First-principles data

GGA-PBEsol run on Nb6MoPt (space group Pm-3) (remark: without LO-TO splitting) finished: maximum zone-center phonon frequency (no LO-TO splitting) = 283 cm⁻¹
MACE-MPA-0 (machine-learned potential) run on Ag2Al2SeS3 (space group C2) (remark: without LO-TO splitting) finished: maximum zone-center phonon frequency (no LO-TO splitting) = 406 cm⁻¹
GGA-PBEsol run on YHfAl (space group P4/nmm) (remark: without LO-TO splitting) finished: maximum zone-center phonon frequency (no LO-TO splitting) = 258 cm⁻¹
r2SCAN+rVV10 run on V3S2 (space group I4/mmm) (remark: without LO-TO splitting) finished: maximum zone-center phonon frequency (no LO-TO splitting) = 412 cm⁻¹
MACE-MPA-0 (machine-learned potential) run on NiAs-type BaO (space group P6_3/mmc), -2% isotropic strain within the (11-20) plane (remark: without LO-TO splitting) finished: maximum zone-center phonon frequency (no LO-TO splitting) = 380 cm⁻¹ [experiment: unstrained BaO (Fm-3m): highest zone-centre phonon = 146 cm⁻¹ (infrared TO mode)]
r2SCAN+D3(BJ) run on TiS2 (space group R3m), in the unit cell of TiSe2 (remark: without LO-TO splitting) finished: maximum zone-center phonon frequency (no LO-TO splitting) = 365 cm⁻¹
GGA-PBEsol run on LaYS2 (space group P4/mmm) (remark: without LO-TO splitting) finished: maximum zone-center phonon frequency (no LO-TO splitting) = 306 cm⁻¹
SevenNet-l3i5 (machine-learned potential) run on Au2Ga2Te3Se (space group C2), -3.6% biaxial strain in the (001) plane (remark: without LO-TO splitting) finished: maximum zone-center phonon frequency (no LO-TO splitting) = 198 cm⁻¹
PET-MAD-S 1.6 (machine-learned potential) run on Ta2AlC MAX phase (space group P6_3/mmc) (remark: without LO-TO splitting) finished: maximum zone-center phonon frequency (no LO-TO splitting) = 608 cm⁻¹
r²SCAN run on CsAcSe2 (space group P6_3/mmc) (remark: without LO-TO splitting) finished: maximum zone-center phonon frequency (no LO-TO splitting) = 167 cm⁻¹
r²SCAN run on Ga2NAs (space group P3m1), +0.5% isotropic strain within the (11-20) plane (remark: without LO-TO splitting) finished: maximum zone-center phonon frequency (no LO-TO splitting) = 618 cm⁻¹
r²SCAN run on Ta4AlW5 (space group P4/mmm), (001) plane strained biaxially by +1%, remaining dimensions unchanged (remark: without LO-TO splitting) finished: maximum zone-center phonon frequency (no LO-TO splitting) = 337 cm⁻¹